DFT results

Calculations on CsScCl3 (P63/mmc) with LDA yield a calculated band-gap energy of 0.0 eV.
Calculations on cubic CsPbBr3 (Pm-3m) (+1.5% biaxial strain in the (001) plane, other dimensions held) with HSE06@PBE yield a calculated band-gap energy of 2.0 eV.
In the lab, GaP (F-43m) shows a band gap of 2.24 eV (sphalerite, 298 K). With GW (G₀W₀@PBE), we obtain for zinc-blende GaP (F-43m) a calculated band-gap energy of 2.3 eV.
With GW (G₀W₀@PBE), we obtain for Tl₂InGaSe₄ (I4̄2m) (+4.5% [001] uniaxial strain) a calculated band-gap energy of 1.5 eV.
With PBE, we obtain for Cd₄SSeTe₂ (Pm) (remark: doubtful: the gap is so narrow that the bands may be crossed or inverted) a calculated band-gap energy of 0.1 eV.
Calculations on Au₇Cu₃ (C2) (under biaxial strain of +1.5% in the (100) plane) with WC yield a calculated band-gap energy of 0.0 eV.
With vdW-DF-C09, we obtain for MoAl₅ (P6₃22) a calculated band-gap energy of 0.0 eV.
Calculations on TiWO₅ (Pmn2₁) (at the lattice parameters of HfWO₅) with WC yield a calculated band-gap energy of 0.8 eV.
Calculations on Li₂TaNbO₆ (R3) with LDA yield a calculated band-gap energy of 3.4 eV.
Calculations on Ir₂WTiO₈ (Pm) with HSE06 yield a calculated band-gap energy of 0.0 eV.
As measured, LiBr (Fm-3m) has a band gap of 7.6 eV. With PBE, we obtain for wurtzite lithium bromide a calculated band-gap energy of 4.9 eV.
Calculations on MgB₂TiO₆ (R3̄) with PBE yield a calculated band-gap energy of 3.0 eV.